DFT results

HgMg2Se5Zn2 (space group R3m), +3% [11-20] uniaxial strain, lateral dimensions fixed / HSE06 / nearest-neighbor distance averaged over all atoms 2.545 Å / shortest Se nearest-neighbour distance 2.481 Å / longest center-to-vertex distance in the Se coordination polyhedron 2.666 Å
AlMnSi (space group P4/nmm) / SevenNet-l3i5 (machine-learned potential) (remark: doubtful: it relaxed to a cell whose proportions differ from the given one's by over 8%) / maximum phonon frequency at Γ (simulation cell) 377.2 cm-1
Ba4ClF7 (space group Pm) / r2SCAN+D3(BJ) / calculated direct band gap 6.728 eV
HgGa2S2Se2 (space group C2), at 3 GPa / evGW0@r2SCAN / calculated band gap 2.56 eV
gray antimony (Sb), -1% biaxial strain parallel to (11-20) / LDA / strain energy 1.705 meV/atom / mean in-plane stress σ∥ (positive = tensile) -0.937 GPa
As2Ca (space group P21/m) / LDA (remark: doubtful: it includes the strain energy of another functional's geometry) / formation energy per atom -0.77 eV per atom
Lu2WO6 (space group I-42m) / PET-MAD-S 1.6 (machine-learned potential) / lowest optical phonon frequency at Γ (imaginary shown as negative) 65.06 cm-1
Cu2MoNi (space group P4/mmm) / GGA-PBEsol / average volume per atom 12.3 Å^3/atom
zinc-blende BeTe / GGA-PBEsol (remark: without LO-TO splitting) / highest Γ-point phonon frequency 473 cm-1 [observed: BeTe (F-43m): highest zone-centre phonon = 461 cm⁻¹ (film, Raman scattering)]
Al2NP (space group P3m1), -0.5% biaxial strain parallel to (0001) / GGA-PBEsol / strain energy 0.520 meV/atom / mean in-plane stress σ∥ (positive = tensile) -1.068 GPa
TaVIr6Al4 (space group I4/mmm) / GGA-PBEsol / average volume per atom 13.8 Å^3/atom
Bi2NaO6Sc (space group R3), +3% biaxial strain parallel to (0001) / r²SCAN (remark: without LO-TO splitting) / highest Γ-point phonon frequency 535 cm-1
Se2Ti (space group Fd-3m) / PET-OMAD-S (machine-learned potential) / bulk modulus 47 GPa
InZr5 (space group Cmmm) / HSE06 / formation energy per atom -0.15 eV per atom
AgCNS (space group R3m), +1.5% uniaxial strain parallel to [1-100] / r²SCAN / lowest optical phonon frequency at Γ (imaginary shown as negative) 50.91 cm-1 / average high-frequency dielectric constant 3.353 / direction-averaged n(0) 1.831
At2Cs2KNaO (space group Immm) / SG4 / maximum phonon frequency at Γ (simulation cell) 266.1 cm-1